Computed values

According to DFT (PBEsol), BaAuSn (Pnma) has a density of states N(E) averaged over approximately E<sub>F</sub> ± 0.4 eV of 0.577 states/eV per atom.
According to DFT (PBEsol), the zinc chromium nitride ZnCrN<sub>2</sub> (P6<sub>3</sub>mc, no. 186) has a theoretical E<sub>g</sub> of 0.0 eV.
According to HSE06 hybrid DFT, the cerium platinum silicide CePtSi (I4<sub>1</sub>md, no. 109) has an average volume per atom of 20 Å³/atom.
According to HSE12s, intermetallic AgAuIn<sub>4</sub> (P-6m2, no. 187) (m/n superlattice, m = 1, n = 1) has a density of states N(E) averaged over approximately E<sub>F</sub> ± 0.4 eV of 0.285 states/eV per atom.
According to PET-OMat-S (machine-learned potential), intermetallic ZrVPt<sub>4</sub>Ga<sub>2</sub> (P-3m1, no. 164) (m/n superlattice, m = 2, n = 2) has an average volume per atom of 17 Å³/atom.
According to DFT (PBEsol), intermetallic AgCuCoSn (Pmmm, no. 47) has an E<sub>f</sub> of 0.1 eV per atom.
At the HSE06 hybrid DFT level, the rubidium cesium copper phosphide RbCs<sub>2</sub>Cu<sub>3</sub>P<sub>2</sub> (R-3m, no. 166) shows a harmonic average of the effective mass of holes over crystal directions of 0.959 m₀.
At the DFT (PBEsol) level, the cadmium mercury telluride CdHgTe<sub>2</sub> (P3m1, no. 156) (m/n superlattice, m = 1, n = 1) shows a K<sub>0</sub> of 41 GPa.
According to DFT (PBEsol), MoPt2-type Pt<sub>2</sub>V has an average volume per atom of 14 Å³/atom. In experiments on Pt2V (Immm), the volume is 14.39 Å³/atom (diffraction).
According to r2SCAN+SOC, D019 AlTi<sub>3</sub> (remark: doubtful: it includes the strain energy of another functional's geometry) has an E<sub>f</sub> of -0.3 eV per atom. Experimentally, AlTi3 (P63/mmc) has a formation enthalpy of -0.26 eV/atom.
At the HSE06+D3 level, a sheet of scandium selenide Sc<sub>2</sub>Se<sub>3</sub> (two stacked monolayers, same orientation, selenium above deeper-lying selenium) shows a theoretical minimum direct band gap of 2.911 eV and an interlayer binding energy of the bilayer of 0.227 J m⁻².
According to BEEF-vdW, intermetallic IrAl<sub>2</sub> (Fm-3m, no. 225) has a theoretical E<sub>g</sub> of 0.0 eV.
At the HSE06 hybrid DFT level, intermetallic NbRuCoAl (F-43m, no. 216) shows a density of states N(E) averaged over approximately E<sub>F</sub> ± 0.4 eV of 0.269 states/eV per atom, a DOS spin polarization near E<sub>F</sub> of 98.39 % and a highest spin magnetic moment among all atomic sites of 1.511 Bohr magnetons.
At the r2SCAN meta-GGA level, zinc-blende ZnS (F-43m) shows a conduction-band effective mass of 0.19 m₀. In the lab, ZnS (F-43m) shows an electron mass of 0.34 m_e (zincblende, average mass at zone centre).
According to r2SCAN meta-GGA, intermetallic NbW<sub>5</sub> (C2/m, no. 12) has a density of states N(E) averaged over approximately E<sub>F</sub> ± 0.4 eV of 0.377 states/eV per atom.
According to rev-vdW-DF2, FIrTe (P3m1, no. 156) has a theoretical E<sub>g</sub> of 0.5 eV.
At the HSE06 hybrid DFT level, AsHf<sub>4</sub>PSc<sub>2</sub> (Amm2, no. 38) (m/n superlattice, m = 1, n = 1) shows a theoretical E<sub>g</sub> of 0.0 eV.
According to r2SCAN meta-GGA, CoFe<sub>6</sub>MnNi<sub>2</sub>Pd<sub>2</sub> (Pm, no. 6) (m/n superlattice, m = 1, n = 1) has a density of states N(E) averaged over approximately E<sub>F</sub> ± 0.4 eV of 0.740 states/eV per atom, a DOS spin polarization near E<sub>F</sub> of -60.80 % and a highest spin magnetic moment among all atomic sites of 3.315 Bohr magnetons.
According to r2SCAN meta-GGA, TaNbAs4 (P2/c) (2 + 2 superlattice) has an average volume per atom of 18 Å³/atom.
At the MS-B86bl level, intermetallic MoWPt<sub>2</sub>Pd<sub>2</sub> (Pmm2, no. 25) (m/n superlattice, m = 2, n = 2) shows a density of states N(E) averaged over approximately E<sub>F</sub> ± 0.4 eV of 0.566 states/eV per atom.
At the GW (G0W0 from PBE) level, GeO<sub>2</sub> (I4<sub>1</sub>/amd, no. 141) shows a theoretical E<sub>g</sub> of 4.6 eV. Measurements on GeO2 (rutile, P42/mnm) find a band gap of 4.68 eV (10 K, optical absorption).
At the MACE-MPA-0+D3(BJ) (machine-learned potential) level, CuAgO3 (C2) (1 + 1 superlattice) shows an E<sub>f</sub> of -0.3 eV per atom.
According to TASK, the manganese selenide MnSe (P6<sub>3</sub>/mmc, no. 194) (remark: not the ground state) has a magnetization M of 2.5 μB/atom.
According to DFT (PBEsol), TaNb2SiGe (Cmmm) (2 + 2 superlattice) has a density of states N(E) averaged over approximately E<sub>F</sub> ± 0.4 eV of 0.546 states/eV per atom.